Simulation summary

Within DFT-r2SCAN, calcium carbonate (Pna21, no. 33) is found to have a calculated bandgap energy of 5.65 eV.

Fe3O4F (C2/c) was studied in DFT-r2SCAN, where its max. atomic moment equals 3.80 μB, its magnetisation μ_0M equals 0.00 T and its energy by which FM order is favored over the best competing order equals -325 meV per magnetic atom.

Within r²SCAN+rVV10, LuAgTe2 (P2/m, no. 10) is found to have a heat of formation of -0.97 eV/atom.

Within DFT-PBE, TbCoO3 (Pnma) is found to have an average volume per atom of 10.6 Å³/atom. In the lab, TbCoO3 (Pnma) shows a volume of 10.42 Å³/atom (diffraction).

Within r²SCAN+U, NaCrTi3O8 (Cm, no. 8) (remark: the magnetic order is undecided) is found to have a magnetic moment of 0.23 μB/atom.

K2NiMn2S4 (C222, no. 21) was studied in DFT-r2SCAN, where its heat of formation equals -1.10 eV/atom.

La2LuCl9 (P63) was studied in DFT-HSE06, where its magnetic moment equals 0.00 μB/atom.

Heusler Fe2TiGe was studied in DFT-HSE06, where its calculated minimum direct energy gap equals 1.79 eV.

Within HSEsol, Cu2ZnB2S5 (C2, no. 5) is found to have a magnetic moment of 0.00 μB/atom.

K3PdP2I (Cmcm, no. 63) was studied in r²SCAN+rVV10, where its average volume per atom equals 29.9 Å³/atom.

Within PBE0, SrCaHf2O6 (R3, no. 146) is found to have a calculated bandgap energy of 6.87 eV.

LaSeCl (P-62m, no. 189) was studied in DFT-PBE, where its density equals 5.51 g/cc and its cohesive energy (E_coh) equals 4.97 eV/atom.

Within DFT-r2SCAN, sodium rhenate(VII) (F-43m, no. 216) is found to have an average volume per atom of 32.6 Å³/atom.

LiNi2F5 (P-1, no. 2) was studied in DFT-PBE, where its heat of formation equals -2.00 eV/atom.

Within DFT-HSE06, La6Sn3I2Cl4 (P-3m1, no. 164) is found to have a calculated bandgap energy of 0.58 eV.

Within r²SCAN+rVV10, MgCr2O2Cl4 (P21/c, no. 14) (remark: the magnetic order is undecided) is found to have a magnetic moment of 0.67 μB/atom.